Computed values

DFT (PBEsol) predicts that KInP2Te7 (C2) has a ΔHf of -0.1 eV per atom.
DFT (PBEsol) gives AuAgHg2 (Pmm2) (-1.5% biaxial strain in the (001) plane) a longest Ag–X distance (X = first-shell neighbor) of 3.086 Å and a strain along the (001) plane normal of 2.371 %.
PET-OMAD-S (machine-learned potential) predicts that otavite (CdCO3) (+1.5% biaxial strain in the (10-10) plane) has an E(ε) − E(0) of 1.997 meV per atom and an average of the two in-plane principal stresses (tension taken as positive) of 1.866 GPa.
PET-OMAD-S+D3(BJ) (machine-learned potential) gives tetragonal rutile SnO2 an elastic modulus C11 of 168.9 GPa, an elastic modulus C12 of 226.5 GPa, an elastic modulus C13 of 143.7 GPa, an elastic modulus C33 of 399.1 GPa and an elastic modulus C44 of 89.45 GPa. In experiments on SnO2 (P42/mnm), the C11 is 261.7 GPa (cassiterite (rutile structure), 298 K), the C12 is 177.2 GPa (cassiterite (rutile structure), 298 K), the C13 is 155.5 GPa (single crystal), the C33 is 449.6 GPa (single crystal) and the C44 is 103.1 GPa (single crystal, 300 K).
DFT (LDA) predicts that B2 CuZr (-1.5% biaxial strain in the (111) plane) has a density of states within about 0.2 eV of the Fermi energy of 1.291 states/eV per atom, a mean Fermi velocity ⟨vF⟩ of 3.196 10⁵ m/s and an E(ε) − E(0) of 5.008 meV per atom.
DFT (PBE) gives PtPdIr2Si4 (Pm) a total DOS at the Fermi energy of 0.143 states/eV per atom.
DFT (LDA) gives InGaP2 (P3m1) (+1.6% biaxial strain in the (0001) plane) a calculated minimum direct band gap of 0.213 eV. Measurements on unstrained Ga0.5In0.5P (alloy, F-43m) find a band gap of 1.85 eV (direct).
HSE06@PBE predicts that Cd3ZnHgSeTe4 (C222) has a calculated minimum direct band gap of 1.021 eV.
PET-OMat-S (machine-learned potential) gives In3AlGa2As6 (P31m) a V/N of 27 Å3/atom.
DFT (PBE) gives K4Sb2O5 (Amm2) (-1.2% uniaxial strain along [001]) a uniaxial normal stress (compression negative) of -0.435 GPa.
DFT (PBEsol) gives B1 HfC a polycrystalline Poisson's ratio ν (Hill average) of 0.196, a polycrystalline P-wave velocity of 6.304 km/s, a vt (polycrystal) of 3.875 km/s and a Debye temperature from elastic constants of 552.9 K. Measurements on HfC (Fm-3m) find a Poisson's ratio of 0.18 (298 K) and a Debye temperature of 461 K (NaCl type, 298 K, diffraction, X-ray Debye-Waller factors).
PBE+D4 gives In2NP (Pmc21) a G_VRH of 35.95 GPa, an isotropic Young's modulus in the Voigt–Reuss–Hill (VRH) scheme of 94.98 GPa, a polycrystalline Poisson's ratio ν (Hill average) of 0.321, an empirically predicted hardness HV of 5.429 GPa, a polycrystalline P-wave velocity of 4.938 km/s and a vt (polycrystal) of 2.535 km/s.
DFT (r2SCAN) gives a sheet of PtTe2 (+0.75% uniaxial strain along a shortest lattice vector) (remark: doubtful) a me* of 0.38 m0.
DFT (PBEsol) predicts that ScNi2 (Fd-3m) (+5.4% shear strain between [110] and [001]) has a density of states within about 0.2 eV of the Fermi energy of 0.712 states/eV per atom, an E(ε) − E(0) of 10.29 meV per atom and a shear component of the stress tensor of 4.600 GPa.
DFT (r2SCAN) predicts that GeC5 (P3m1) has a V/N of 8 Å3/atom.
DFT (r2SCAN) gives BaO2 (Pnma) (at 4.5 GPa) a length of lattice vector a of 8.431 Å, a b-axis lattice constant of 5.278 Å, a c-axis length of 4.242 Å, a density ρ of 5.958 g/cm3, an avg. NN distance rNN of 1.799 Å and a shortest bond length from O to its first coordination sphere of 1.461 Å. In experiments on BaO2 (tetragonal, I4/mmm) at ambient pressure, the density is 5.43 g/cm³.
revPBE gives Pt2Pd2GeSi3 (Pm) a density of states within about 0.2 eV of the Fermi energy of 0.240 states/eV per atom.
DFT (LDA) gives SbScSe2Te (R3m) (on the lattice of SbGaSe2Te) a reciprocal of the direction-averaged inverse hole effective mass of 0.290 m0.
DFT (r2SCAN) gives TaGe2 (P6222) (-0.5% uniaxial strain along [0001]) a density of states within about 0.2 eV of the Fermi energy of 0.337 states/eV per atom, an E(ε) − E(0) of 0.562 meV per atom and a uniaxial normal stress (compression negative) of -2.066 GPa.
DFT (PBEsol) gives HfSnO4 (Cmmm) (+2% biaxial strain in the (001) plane) a lowest q = 0 optical phonon frequency ν_opt (minus sign if imaginary) of 120.2 1/cm, an average high-frequency dielectric constant of 4.556 and a polarization-averaged long-wavelength refractive index of 2.134.
DFT (PBEsol) predicts that PtAl7 (Cmmm) (remark: doubtful: the k-mesh, or the interpolation on it, may be too coarse) has a density of states within about 0.2 eV of the Fermi energy of 0.357 states/eV per atom.
PET-OMAD-S (machine-learned potential) predicts that Hf4ZrC5 (R-3m) has an elastic modulus C44 of 181.4 GPa, a polycrystalline Poisson's ratio ν (Hill average) of 0.216, a polycrystalline P-wave velocity of 6.102 km/s, a vt (polycrystal) of 3.671 km/s and a Debye temperature from elastic constants of 523.0 K.
PET-OMat-S (machine-learned potential) gives PdFe (P-6m2) a ΔHf of 0.0 eV per atom.
revTPSS gives HfTiC2 (P4/mmm) (remark: doubtful: it includes the strain energy of another functional's geometry) a ΔHf of -1.0 eV per atom.
DFT (PBEsol) predicts that GaAlN2 (P3m1) has a total energy minus that of the Cm configuration in which 50% of pairs are unlike of 2.459 meV per atom.
DFT (PBE) predicts that TaSbO5 (I4mm) (at 1.5 GPa) has a length of lattice vector a of 5.314 Å, a c-axis length of 9.209 Å, a density ρ of 4.888 g/cm3, an avg. NN distance rNN of 1.901 Å, a shortest bond length from Ta to its first coordination sphere of 1.860 Å and a longest Ta–X distance (X = first-shell neighbor) of 1.930 Å.
DFT (r2SCAN) gives Na2LiScF6 (Fm-3m) a calculated minimum direct band gap of 7.133 eV.
PET-MAD-S 1.6 (machine-learned potential) gives Ti2SiGeO8 (Immm) a V/N of 9 Å3/atom.
DFT (LDA) predicts that MgLa2TiO6 (P21/c) (+1.5% shear strain between [010] and [100]) (remark: doubtful) has a reciprocal of the direction-averaged inverse hole effective mass of 1.153 m0.
PET-OMAD-S (machine-learned potential) gives TaMo4 (R-3m) a V/N of 16 Å3/atom.
DFT (r2SCAN) predicts that Pb3HgS2Se2 (Cm) has a me* of 0.32 m0.
DFT (LDA) predicts that Mo4S3Se5 (P3m1) (P3m1 order with 25% unlike pairs) (remark: doubtful: it includes the strain energy of another functional's geometry) has a total energy minus that of the P3m1 configuration in which 15% of pairs are unlike of 1.312 meV per atom.